Computed values

| formula | symmetry | case | lab value | theory | remark | volume [Å³/atom] |
|---|---|---|---|---|---|---|
| AuInTe2 | P3m1 | - | - | PBEsol | - | 32.9 |
| HgCdTe2 | R-3m | - | - | LDA | - | 26.7 |
| HfN | P63/mmc | relaxed from the NiAs structure type | HfN (Fm-3m): volume 11.53 Å³/atom (diffraction) | PBE | - | 12.1 |
| L10 PtPd | P4/mmm | -0.75% biaxial strain in the (001) plane | - | EAM (force field) | - | 14.7 |
| MnS | Fm-3m | - | volume 17.82 Å³/atom (diffraction) | CHGNet 0.3.0 (machine-learned potential) | not the ground state | 17.1 |
| SrCaTi2O6 | Fm-3m | - | - | PBE | - | 12.0 |
| Ir2B3 | C2/m | +1.5% uniaxial strain parallel to [001] | - | PET-OMAD-S (machine-learned potential) | - | 9.9 |
| GeSiO4 | Cc | (100) biaxial strain, ε = +2% | - | PET-MAD-S 1.6 (machine-learned potential) | - | 15.2 |
| TiSi | Cmmm | (100) biaxial strain, ε = +1% | - | PBE | - | 14.8 |
| MnCoSeTe | P3m1 | +0.5% uniaxial strain along [0001] | - | PET-OMat-S (machine-learned potential) | - | 18.3 |
| SrZrPd2Bi2 | R3m | -1% uniaxial strain parallel to [1-100] | - | PET-OMAD-S (machine-learned potential) | - | 24.7 |
| Hf2ZrSe6 | P-3m1 | (0001) biaxial strain, ε = +2.4% | - | PBE+D3(BJ) | - | 25.2 |
| MnB4 | Immm | FM | MnB4 (C2/m): volume 7.33 Å³/atom (diffraction) | LDA | - | 7.0 |
| WMo | Cmmm | -1.2% biaxial strain in the (001) plane | - | RPBE | - | 15.9 |
| CaMn2PAs | P3m1 | under 4 GPa pressure | - | MACE-MPA-0 (machine-learned potential) | - | 17.1 |
| MnFePtCo9 | P3m1 | (0001) biaxial strain, ε = -2% | - | PBE | - | 11.3 |
| BaSrHf2O6 | P4/mmm | - | - | LDA | - | 13.7 |
| Ti4ZnPbC2 | P-6m2 | - | - | PBE | - | 14.9 |
| Ta | Im-3m | - | volume 18.01 Å³/atom (diffraction) | SCAN | - | 17.6 |
| AlB7N8 | Cmm2 | - | - | PBE+D3(BJ) | - | 9.4 |
| ZrTi3Si4 | Pmmm | - | - | PET-OMAD-S (machine-learned potential) | - | 15.0 |
| FeCoB | Amm2 | +1.5% uniaxial strain parallel to [100] | - | PET-OMat-S (machine-learned potential) | - | 8.9 |
| MgGeN2 | R-3m | (0001) biaxial strain, ε = -1% | - | vdW-DF-C09 | - | 9.6 |
| CsMgBiH6 | P3m1 | - | - | PBEsol | - | 18.2 |
| Fe6Cd2CN | P4/mmm | - | - | SevenNet-0 (machine-learned potential) | - | 11.6 |
| In3Ga2AlAs6 | P3m1 | - | - | GFN1-xTB (tight binding) | - | 25.0 |
| In2Al2NAs3 | Pm | +1.2% uniaxial strain parallel to [100] | - | SevenNet-0 (machine-learned potential) | - | 21.7 |
| InGaPAs | R3m | - | - | PBEsol | - | 24.1 |
| BiMoN3 | P4mm | - | - | PET-OMat-S (machine-learned potential) | - | 14.7 |
| Co2NiSi6 | C2/m | C2/m ordering | - | PBEsol | - | 12.6 |
| Cd3ZnSe4 | P3m1 | +3% uniaxial strain along [11-20] | - | PET-MAD-S 1.6 (machine-learned potential) | - | 27.5 |
| GeSi11 | Cm | -0.8% biaxial strain in the (001) plane | - | r2SCAN | - | 20.1 |